Simulation summary

Calculations on MoW (#12) with r2SCAN yield a phonon-limited resistivity at 300 K of 5.6 μΩ cm.
With PBEsol, we obtain for Pt3Ir (#123) a phonon-limited resistivity at 300 K of 11.4 μΩ cm.
With PBEsol, we obtain for Al2NbNi (#123) a phonon-limited resistivity at 300 K of 15.6 μΩ cm.
Calculations on ZnAuLa2Si2 (#187) with PBEsol (remark: doubtful) yield a phonon-limited resistivity at 300 K of 163.9 μΩ cm.
Calculations on Y2Zn6Sn (P-3m1) with PBEsol yield a phonon-limited resistivity at 300 K of 35.5 μΩ cm.
With r2SCAN, we obtain for Ti3BC3 (P4/mmm) (on the lattice of Sc3BC3) a phonon-limited resistivity at 300 K of 63.3 μΩ cm.
Calculations on Hf4CN3 (#221) with PBEsol yield a phonon-limited resistivity at 300 K of 12.2 μΩ cm.
With r2SCAN, we obtain for Al2TiHf (#123) a phonon-limited resistivity at 300 K of 18.3 μΩ cm.
With PBEsol, we obtain for TaTi2C3 (#71) a phonon-limited resistivity at 300 K of 14.2 μΩ cm.
Calculations on SnCuMgLi (#216) with PBEsol (remark: doubtful: two programs disagree under PBEsol) yield a phonon-limited resistivity at 300 K of 13.3 μΩ cm.
With r2SCAN, we obtain for Au2Pt (#164) a phonon-limited resistivity at 300 K of 3.9 μΩ cm.
With r2SCAN, we obtain for In2Ag (#225) a phonon-limited resistivity at 300 K of 8.3 μΩ cm.
Measurements on AgZn (phase not stated) find a resistivity of 6.2 μΩ cm (298 K). Calculations on AgZn (#164) with PBEsol yield a phonon-limited resistivity at 300 K of 5.1 μΩ cm.
Calculations on NbTa2C3 (#129) with PBEsol yield a phonon-limited resistivity at 300 K of 17.5 μΩ cm.
Calculations on TaIrNi (P63/mmc) with r2SCAN yield a phonon-limited resistivity at 300 K of 24.2 μΩ cm.
With r2SCAN, we obtain for Mg3ZnAg2 (P4/mmm) a phonon-limited resistivity at 300 K of 6.0 μΩ cm.
With r2SCAN, we obtain for Zn2V3TaC2 (#156) (remark: doubtful) a phonon-limited resistivity at 300 K of 115.9 μΩ cm.
Calculations on ZnMo3 (#223) with r2SCAN yield a phonon-limited resistivity at 300 K of 79.1 μΩ cm.
Calculations on AlZnMo4C2 (#187) with PBEsol yield a phonon-limited resistivity at 300 K of 17.9 μΩ cm.
With PBEsol, we obtain for SnZrScC (#186) a phonon-limited resistivity at 300 K of 15.2 μΩ cm.
Calculations on SnCu6Ge (#187) with PBEsol yield a phonon-limited resistivity at 300 K of 8.1 μΩ cm.
Calculations on Ag4HfY (#65) with PBEsol yield a phonon-limited resistivity at 300 K of 18.2 μΩ cm.
With PBEsol, we obtain for VNi2Al3 (P4/mmm) a phonon-limited resistivity at 300 K of 16.0 μΩ cm.
Experimentally, AuPd (alloy, Fm-3m) has a resistivity of 23.53 μΩ cm (293 K, recommended value from a critical evaluation of measurements). Calculations on AuPd (P3m1) with r2SCAN yield a phonon-limited resistivity at 300 K of 8.8 μΩ cm.
Calculations on V2NbCN2 (#38) (with the lattice vectors of NbMo2CN2) with r2SCAN yield a phonon-limited resistivity at 300 K of 76.4 μΩ cm.
With PBEsol, we obtain for AlTaZrC (#164) a phonon-limited resistivity at 300 K of 30.1 μΩ cm.
Calculations on AlWTi (#63) (with the lattice vectors of VWAl) with PBEsol yield a phonon-limited resistivity at 300 K of 33.5 μΩ cm.
Calculations on Pt2Ru (#63) with r2SCAN yield a phonon-limited resistivity at 300 K of 30.4 μΩ cm.
With r2SCAN, we obtain for SnPdMgLi (#216) a phonon-limited resistivity at 300 K of 8.3 μΩ cm.
With PBEsol, we obtain for SrAgCuGe2 (I-4m2) a phonon-limited resistivity at 300 K of 11.7 μΩ cm.
Calculations on Mo2W2NbTa3 (#25) with PBEsol yield a phonon-limited resistivity at 300 K of 4.6 μΩ cm.
Calculations on InVHfN (#164) (with the lattice vectors of HfTiInN) with PBEsol yield a phonon-limited resistivity at 300 K of 65.6 μΩ cm.